DFT results

rock-salt SiC in Fm-3m / GFN1-xTB (tight binding) / calculated smallest direct gap: 6.025 eV [experimental value: SiC (cubic, F-43m): smallest direct gap 6.0 eV (300 K)]
wurtzite MgO in P63mc, +1% biaxial strain in the (10-10) plane / HSE06@PBE / calculated smallest direct gap: 4.964 eV [experimental value: unstrained MgO (magnesia, Fm-3m): band gap 7.8 eV]
CdZnS₂ in R3m, No. 160 / DFT-PBE / calculated smallest direct gap: 1.270 eV
YSc₄BN₆ in P3m1, No. 156 / DFT-PBEsol (remark: doubtful: the gap is so narrow that the bands may be crossed or inverted) / calculated smallest direct gap: 0.423 eV
Ga3P2Sb in I-4m2 / HSEsol / calculated smallest direct gap: 1.246 eV [experimental value: Ga3P2Sb (alloy, F-43m): band gap 1.65 eV (film)]
BAlN₂ in P-4m2, No. 115, biaxial ε_∥ = -1%, (001) plane / GW (G₀W₀@PBEsol) / calculated smallest direct gap: 4.604 eV
In₂O₃ (indium oxide) in C2/m, No. 12, +1% strain applied along the [001] axis / HSE06@PBE / calculated smallest direct gap: 2.480 eV [experimental value: In2O3 (Ia-3): optical gap 3.75 eV (undoped)]
ScAlN₂ in C2/m, No. 12 / DFT-PBEsol / calculated smallest direct gap: 1.618 eV